Computed values

r2SCAN+U gives ZnCo$_3$Fe$_8$O$_{16}$ (space group #1) a V/N of 10.6 Å3/atom.
evGW0 from r2SCAN predicts that LiAlSe2 (space group Pna2_1, No. 33) has an E$_g$^dir (evGW₀) of 5.21 eV. In the lab, it shows a band gap of 3.6 eV (powder, optical band gap).
r²SCAN predicts that Cu$_3$Ge(211) (space group #221) has an E$_{surf}$ of 1.21 J/m^2.
r2SCAN+rVV10 gives orthorhombic copper zinc germanium sulfide a flatness of the Wulff construction of 1.301 and a weighted surface energy γ̄ (Wulff shape) of 0.58 J/m^2.
r2SCAN+rVV10 predicts that Ca9Sn3O2 (space group P-3m1) has a calculated smallest direct gap of 0.38 eV and a calculated E$_g$ (with SOC) of 0.28 eV.
r²SCAN predicts that CuIn$_3$Sb$_2$Te$_2$(114) (space group #115) has an E$_{surf}$ of 0.38 J/m^2.
r²SCAN gives the (100) surface of La7Cu16InO32 (space group C2) an ionization potential of 4.59 eV.
r2SCAN+rVV10 gives Au$_2$Sn$_3$ (space group #194) a B$_0$ of 84 GPa.
the study of a defect (r2SCAN+rVV10, against HSE06's band edges) gives Sb on Te's site in Ga7Te10 (space group R32) a defect formation energy (DFE) with E$_F$ at the center of the band gap, under defect-favoring growth conditions of 0.70 eV.
r²SCAN gives Sc$_3$CuAl$_3$Si$_2$(30$\bar{3}$1) (space group #189) an E$_{surf}$ of 1.56 J/m^2.
r²SCAN predicts that FeBe$_3$ (space group #221) has a D$_{calc}$ of 4.03 g/cc, a ΔE vs. competing phases of 12 meV per atom, a cohesive energy of 4.18 eV per atom and a density of states at the Fermi energy of 0.19 per eV per atom.
r²SCAN gives the hydrogen interstitial ($\mathrm{H_{i}}$) in YNi$_4$P$_2$ (space group #136) a H binding energy (one added atom) of -0.12 eV, an effective volume of one added hydrogen atom of 3.8 Å³ and a net spin moment change of the simulation cell after inserting one hydrogen atom of 0.00 μ_B.
HSE06+D3 gives CuPt-type InGaP$_2$ a net magnetic moment μ of 0.00 Bohr magnetons per atom.
a learned potential, harmonic, on a structure that the potential relaxed and DFT didn't predicts that Y$_7$CdIn$_8$Te$_{16}$ (space group #166) (element: Cd) has a lowest zone-center optical phonon frequency (MLIP, imaginary shown as negative) of 30 cm-1, an ω$_{max}$(Γ) (MLIP, no LO-TO splitting) of 187 cm-1, a MLIP-predicted frequency of the softest cell-doubling mode (negative for an unstable mode) of 23 cm-1, a MLIP minimum phonon frequency ω$_{min}$ (negative if imaginary, otherwise 0) of 0 cm-1, a highest phonon wavenumber calculated with a machine-learning force field of 189 cm-1 and a mean phonon frequency ⟨ω⟩ (MLIP) of 91 cm-1.
r²SCAN gives Y$_4$As$_3$S (space group #139) an E$_{form}$ of -1.97 eV per atom.
r²SCAN predicts that LaCuSe$_2$ (space group #156) has an E$_{form}$ of -1.45 eV per atom.